Simulation summary

[rVV10] C10H10Cl2ZnN6O2 (space group P-1): volume = 10.2 Å³/atom
[r2SCAN meta-GGA] Ti2Ag5 (space group I4/mmm), uniaxial strain ∥ [100]: -1.5%: volume = 17.1 Å³/atom
[DFT (PBEsol)] CrNiSn (space group F-43m) (remark: not the ground state; without LO-TO splitting): highest zone-center phonon frequency = 235 cm-1
[HSE06 hybrid DFT] RbAlHf2O6 (space group P4/mmm): calculated smallest direct gap = 4.221 eV
[r2SCAN meta-GGA] In2BAs3 (space group I4/mmm): formation energy = 0.43 eV/atom
[PET-OMAD-S (machine-learned potential)] MgHg2Se3 (space group P-3m1): volume = 22.1 Å³/atom
[DFT (PBEsol)] Co2FeSi (space group Fm-3m), uniaxial strain ∥ [111]: +1.5%: orbital moment of the most magnetic element = 0.069 μB, energy relative to the unstrained cell = 2.492 meV/atom, uniaxial stress, positive in tension = 5.031 GPa
[HSE06 hybrid DFT] RbLi2BrCl2 (space group Immm), -0.8% uniaxial strain along [010]: longest distance from Rb to its first shell of neighbours = 3.493 Å
[DFT (PBEsol)] Cd2Pb2SeTe3 (space group Amm2): formation energy = -0.24 eV/atom
[r2SCAN meta-GGA] InSbP2O8 (space group C2/m): median energy of the optical transitions = 9.610 eV
[DFT (PBEsol)] Ga6AlInAs7Sb (space group Cm), uniaxial strain ∥ [001]: -1% (remark: doubtful: the gap is so narrow that the bands may be inverted): mean electron effective mass = 0.03 m_e
[PET-OMAD-S (machine-learned potential)] Ti4MoSi3 (space group Cmmm): volume = 14.5 Å³/atom
[DFT (PBEsol)] Ga3AlAs3Sb (space group R3m), (0001) biaxial strain, ε = +2.4%: energy relative to the unstrained cell = 11.52 meV/atom, mean in-plane stress, positive in tension = 3.114 GPa
[r2SCAN+D4+SOC] InB3N3Sb (space group Cm): calculated band gap = 0.00 eV
[HISS] Ti3GaN2 (space group P63/mmc), at 10 GPa: calculated band gap = 0.00 eV
[PBEsol+D3(BJ)] gamma-glycine (C2H5NO2), under 2 GPa: calculated band gap = 4.94 eV; vs experiment: C2H5NO2 (P31) at ambient pressure: optical gap 4.86 eV (UV-vis transmission)
[DFT (PBEsol)] MoPd4Ag (space group Pmmm): density of states within about 0.2 eV of the Fermi level = 0.594 states/eV per atom
[DFT (PBEsol)] Ba4Bi2S (space group I4/mmm): hole mass (harmonic mean over directions) = 0.421 m_e
[PET-OMat-S (machine-learned potential)] ScNiTiSi2 (space group C2/m): lowest optical phonon at the zone centre (negative if imaginary) = 117.2 cm⁻¹
[r2SCAN meta-GGA] RbKC2 (space group Cc): formation energy = 0.14 eV/atom
[HISS] CoRh6Pd (space group P4/mmm): calculated band gap = 0.00 eV
[HSE06 hybrid DFT] thallium(I) hexafluoroantimonate (TlSbF6) (space group R-3m), initial symmetry R-3m: elastic constant C33 = 20.30 GPa, elastic constant C44 = 4.21 GPa, Poisson's ratio (Hill average) = 0.338, longitudinal speed of sound in a polycrystal = 2.084 km/s, transverse speed of sound in a polycrystal = 1.030 km/s, elastic Debye temperature = 131.2 K
[DFT (PBEsol)] Sc4Li3Zn (space group P4/mmm): formation energy = 0.07 eV/atom
[PBEsol+D3(BJ)] dibismuth triselenide (Bi2Se3) (space group P-3m1): formation energy = -0.38 eV/atom; vs experiment: Bi2Se3 (R-3m): formation enthalpy -33.9 kcal/mol (298 K, vapour pressure)
[r2SCAN meta-GGA] CuAgP2O4 (space group P1), lattice fixed to that of CuAgAs2O4: mean distance to the nearest neighbour = 1.664 Å, mean distance from the P site to its 3 nearest neighbours = 1.598 Å
[HSE06 hybrid DFT] Cu4Cd2HfSnS8 (space group Amm2), uniaxial strain ∥ [100]: +1.6%: longest distance from Hf to its first shell of neighbours = 2.399 Å, mean transverse strain = -0.553 %
[HSE06 hybrid DFT] Hf3Zr3GeSi2 (space group P-62m) (remark: doubtful): density of states within about 0.2 eV of the Fermi level = 0.351 states/eV per atom
[MS0] TaNb3Ni8Cu4 (space group Fmm2), under 5 GPa: density of states within about 0.4 eV of the Fermi level = 0.542 states/eV per atom
[LDA+SOC] SiPd2 (space group I4/mmm): density of states within about 0.2 eV of the Fermi level = 0.362 states/eV per atom
[vdW-DF-cx] Ni2MnFe (space group Pmm2) (remark: doubtful: it includes the strain energy of another functional's geometry): energy relative to the Pmmm order = 59.04 meV/atom
[r2SCAN meta-GGA] MnPt3Ni12 (space group P4/mmm): formation energy = -0.11 eV/atom
[TASK] C9H8ClNO3 (space group P-1), under 1.5 GPa: mean electron effective mass = 4.28 m_e